trigonal BaRuAsO₆ (P312) by r2SCAN meta-GGA (remark: not the ground state) => computed band gap 0.36 eV
monoclinic ZrMo₂O₈ (C2/m) by HSE12 => computed smallest direct gap 4.936 eV
Ag3Au5 (Amm2) by PET-OMAD-S (machine-learned potential) => energy of formation -0.04 eV per atom
trigonal CsYCdCl₆ (P312), with the lattice vectors of CsYCdBr₆ by DFT (PBEsol) => lowest optical phonon at the zone centre (negative if imaginary) 19.52 cm⁻¹, mean electronic relative permittivity 2.495, long-wavelength refractive index (mean over directions) 1.579, birefringence (extraordinary less ordinary index) -0.119
In2TlAl2Sb5 (Imm2), at 6 GPa by rMS-RPBEl => computed band gap 0.50 eV
Sn2V2CGe3 (Pmm2) by DFT (PBEsol) => density of states within about 0.2 eV of the Fermi level 0.696 states/eV per atom, spin polarisation near the Fermi level 4.08 %, largest spin moment on one atom 0.235 μB
tetragonal FrGaO₂ (I-42d) by DFT (PBEsol) => lowest optical phonon at the zone centre (negative if imaginary) 61.31 cm⁻¹, mean electronic relative permittivity 3.914, long-wavelength refractive index (mean over directions) 1.978, birefringence (extraordinary less ordinary index) -0.019
triclinic CaGe₂O₅ by r2SCAN meta-GGA => lattice constant a 5.421 Å, lattice constant b 5.537 Å, lattice constant c 6.881 Å, density 4.848 g/cm³, mean distance to the nearest neighbour 1.837 Å, mean distance from Ca to its 8 nearest neighbours 2.482 Å [experiment: c = 6.862 Å (powder X-ray diffraction, on the paper's own axes); CaGe2O5 (phase not stated): density 4.86 g/cm³]
tetragonal BaYTe₂F (P4/mmm) by rMGGAC => computed smallest direct gap 1.517 eV
In4P2AsSb (I-4) by GFN1-xTB (tight binding) => lowest optical phonon at the zone centre (negative if imaginary) 10.03 cm⁻¹
AuGaSn (F-43m), on the lattice of NiGaSn by vdW-DF3-opt1 => density of states within about 0.2 eV of the Fermi level 0.257 states/eV per atom, mean Fermi velocity 11.24 10⁵ m/s
orthorhombic ordered Cd₀.₂₅Mg₀.₇₅Se (Pmm2) by HSE06 hybrid DFT => computed band gap 2.90 eV